Na2Ti3Cl8 (R-3m): calculated and measured properties

Lattice constant c
- lab: 19.721 Å (diffraction)
- calculated, PBE: 20.2 Å

Lattice constant a
- lab: 7.433 Å (diffraction)
- calculated, PBE: 7.287 Å

Volume
- lab: 24.20 Å³/atom (diffraction)
- calculated, r2SCAN+U: 24.52 Å³/atom
- calculated, r2SCAN+U+rVV10: 23.84 Å³/atom
- calculated, SevenNet-0 (machine-learned potential): 23.8 Å³/atom
- calculated, r2SCANh: 24.02 Å³/atom
- calculated, r2SCAN: 23.77 Å³/atom
- calculated, PBE: 23.53 Å³/atom